LiCuIBr (space group P3m1, trigonal) by PBE+U+SOC (remark: without LO-TO splitting) -> highest-frequency Γ mode without LO–TO splitting 268 cm⁻¹
ScInGa2O6 (space group R3, rhombohedral) by rSCAN (remark: doubtful: it includes the strain energy of another functional's geometry) -> heat of formation -2.46 eV/atom
Ca4Li2PbBi (space group R-3m, rhombohedral) by DFT-PBE -> heat of formation -0.44 eV/atom
Pb2SnGeF8 (space group P4mm, tetragonal) by DFT (LDA) -> calculated bandgap energy 3.31 eV
rock-salt manganese(II) selenide by LDA (VWN) (remark: not the ground state) -> density of states within about 0.2 eV of the Fermi energy 0.596 states/eV per atom, average band velocity magnitude at E_F 5.066 10⁵ m/s, spin polarisation in the vicinity of the Fermi level -17.45 %, largest on-site spin moment 4.014 Bohr magnetons
NaCl-type niobium(IV) carbide, on the lattice of NbN by DFT-r2SCAN -> bulk modulus B 379 GPa [experiment: NbC (Fm-3m): bulk modulus = 281 GPa (powder, synchrotron X-ray diffraction in a diamond anvil cell to 38 GPa)]
CaBAs (space group C2/m, monoclinic), -1.2% biaxial strain in the (001) plane by DFT-r2SCAN -> calculated bandgap energy 0.00 eV
zinc metasilicate (ZnSiO3) (space group Cm, monoclinic) by DFT-PBEsol -> calculated lowest direct bandgap 1.031 eV
lead scandium tantalate (Pb2ScTaO6) (space group Pmm2, orthorhombic), on the lattice of Ba2ScTaO6 by DFT-PBE -> calculated bandgap energy 2.46 eV
BaNi2P2 (space group I4/mmm, tetragonal), -1% biaxial strain in the (001) plane by PET-OMat-S (machine-learned potential) -> V/N 18.5 Å^3/atom
Ni2PdSn (space group F-43m), on the lattice of Ni2CuSn by DFT-PBE -> density of states within about 0.2 eV of the Fermi energy 0.616 states/eV per atom, average band velocity magnitude at E_F 5.414 10⁵ m/s, largest on-site spin moment 0.000 Bohr magnetons
monoclinic tungsten diphosphide, +1.5% shear strain between [010] and [001] by MACE-MPA-0 (machine-learned potential) -> strain energy E_s 1.076 meV atom⁻¹, shear stress component 1.540 GPa
BaAlSi (space group P-6m2) by DFT-r2SCAN -> bulk modulus B 52 GPa
ScInAlN3 (space group I4mm, tetragonal), +1.5% biaxial strain in the (001) plane, other dimensions held by PET-OMat-S (machine-learned potential) -> strain energy E_s 6.221 meV atom⁻¹, ⟨σ_∥⟩ (tension positive) 5.654 GPa
InBSb2 (space group R3m, rhombohedral) by DFT-PBEsol -> cell length a 4.081 Å, cell parameter along the c axis 21.28 Å, ρ_calc 5.993 g/cc, mean NN distance 2.426 Å
Zn3S2Se (space group P3m1, trigonal), +2.4% biaxial strain in the (11-20) plane, other dimensions held by DFT-PBE -> calculated lowest direct bandgap 1.141 eV